With DFT (LDA), we obtain for Mg$_{2}$SSe [P$\bar{4}$m2, no. 115] (+2.4% axial strain in the [001] direction) a calculated E$_{gap}$ of 2.67 eV.
With HISS, we obtain for SnCdAg$_{2}$S$_{2}$Se$_{2}$ [C2, no. 5] a calculated E$_{gap}$ of 1.54 eV.
With DFT-HSE06, we obtain for LaSH [P6$_{3}$/mmc, no. 194] a calculated E$_{gap}$ of 3.13 eV.
Calculations on Zn2Ga3AlO8 [R-3m] (+3% biaxial strain in the (0001) plane, other dimensions held) with DFT-PBEsol yield a calculated E$_{gap}$ of 2.39 eV.
Calculations on AgBS$_{2}$ [C2/c, no. 15] ((001) in-plane biaxial strain of -3%) with r²SCAN+D3(BJ) (remark: doubtful: it relaxed to a cell whose proportions differ from the given one's by over 8%) yield a calculated E$_{gap}$ of 1.75 eV.
With r²SCAN+SOC, we obtain for PbO$_{2}$ [C2/m, no. 12] (6 GPa) (remark: doubtful: the gap is so narrow that the bands may be crossed or inverted) a calculated E$_{gap}$ of 0.03 eV. In experiments on PbO2 (β, P42/mnm) at ambient pressure, the optical gap is 1.7 eV.
With evGW0@r²SCAN, we obtain for RbIO$_{3}$ [R3m, no. 160] a calculated E$_{gap}$ of 5.11 eV. In experiments on it, the optical gap is 4.0 eV (at an unstated temperature).
Calculations on CoIr$_{3}$ [Pm$\bar{3}$m, no. 221] (cell parameters taken from Ir$_{3}$Rh) with PBEsol+SOC yield a calculated E$_{gap}$ of 0.00 eV.
With HISS+SOC, we obtain for Ga$_{4}$InAs$_{5}$ [Imm2, no. 44] a calculated E$_{gap}$ of 1.25 eV. As measured, Ga0.8In0.2As (alloy, F-43m) has a band gap of 1.13 eV (film, 300 K, direct, epitaxial single crystal on (100) GaAs, n = 1e17 to 1e18 cm-3, electroreflectance).
Calculations on Au$_{2}$RbCsO$_{4}$ [Amm2, no. 38] (2 GPa) with DD-r²SCANH yield a calculated E$_{gap}$ of 4.65 eV.
With DFT-HSE06, we obtain for Cs$_{5}$ClI$_{4}$ [Immm, no. 71] (cell parameters taken from Rb$_{5}$ClI$_{4}$) a calculated E$_{gap}$ of 5.17 eV.
Calculations on Cs3Bi3Te2SSe3 [Cm] with HISS yield a calculated E$_{gap}$ of 1.84 eV.
Calculations on Al$_{2}$Ag$_{2}$SSe$_{3}$ [C2, no. 5] (+3.6% axial strain in the [100] direction) with DFT-HSE06 yield a calculated E$_{gap}$ of 2.43 eV.
With HSE06+D3(BJ), we obtain for In3AlSe6 [Cm] a calculated E$_{gap}$ of 1.04 eV.
Calculations on BiHfTi$_{2}$ [P4/mmm, no. 123] (cell parameters taken from Ti$_{2}$TaBi) with MS-B86bl yield a calculated E$_{gap}$ of 0.00 eV.
With HSE06+D3, we obtain for AuC$_{2}$N$_{3}$ [Cmcm, no. 63] ((001) in-plane biaxial strain of -2.4%) a calculated E$_{gap}$ of 3.49 eV.
With DFT-r2SCAN, we obtain for Au$_{2}$Tl$_{2}$Se$_{3}$S [Amm2, no. 38] a calculated E$_{gap}$ of 0.00 eV.
Calculations on In$_{2}$Al$_{2}$PBi$_{3}$ [R3m, no. 160] with DFT-HSE06 yield a calculated E$_{gap}$ of 0.00 eV.
Calculations on stannite ZnCu$_{2}$SiS$_{4}$ with HISS yield a calculated E$_{gap}$ of 3.12 eV. As measured, ZnCu2SiS4 (wurtz-stannite, Pmn21) has a band gap of 2.97 eV (300 K, indirect).
Calculations on MgSrBaB$_{2}$S$_{6}$ [Cm, no. 8] (+2% biaxial (100) strain at constant perpendicular cell length) with TASK yield a calculated E$_{gap}$ of 2.90 eV.
Calculations on Al$_{3}$Ga$_{2}$PSb$_{4}$ [R3m, no. 160] (applied [0001]–[11$\bar{2}$0] shear of +1.5%) with DFT-HSE06 yield a calculated E$_{gap}$ of 0.66 eV.
With DSH, we obtain for Ba2AgO2I [R-3m] a calculated E$_{gap}$ of 4.93 eV.
Calculations on MgCN$_{2}$ [R$\bar{3}$m, no. 166] with DFT-HSE06 yield a calculated E$_{gap}$ of 5.05 eV.
Calculations on RuNa$_{2}$Cl$_{6}$ [R$\bar{3}$, no. 148] with rVV10+SOC yield a calculated E$_{gap}$ of 0.00 eV.
Calculations on ZrAl$_{2}$O$_{5}$ [Cmcm, no. 63] ((001) in-plane biaxial strain of +1%) with DFT-HSE06 yield a calculated E$_{gap}$ of 6.43 eV.
Calculations on AgPt [P$\bar{3}$m1, no. 164] with DFT-HSE06 yield a calculated E$_{gap}$ of 0.00 eV.
With MS1, we obtain for BaB$_{2}$HfO$_{6}$ [R$\bar{3}$, no. 148] a calculated E$_{gap}$ of 5.29 eV.
With ωB97X, we obtain for β-NbNO a calculated E$_{gap}$ of 7.79 eV. When NbNO (P21/c) is measured, the optical gap is 2.1 eV (at an unstated temperature, on a film).
Calculations on NbTaBaO$_{6}$ [Cm, no. 8] with RS-DDH yield a calculated E$_{gap}$ of 6.03 eV.
With HSEsol+SOC, we obtain for Sn$_{2}$Au$_{2}$MgSr [P$\bar{3}$m1, no. 164] a calculated E$_{gap}$ of 0.00 eV.
Calculations on trigonal ordered ZrS0.5Se0.5Te [P3m1] (+0.5% strain applied along the [11-20] axis) with HSE06+D3(BJ) yield a calculated E$_{gap}$ of 0.00 eV.
Calculations on Hf4AlC2As [P-6m2] with DFT-HSE06 yield a calculated E$_{gap}$ of 0.00 eV.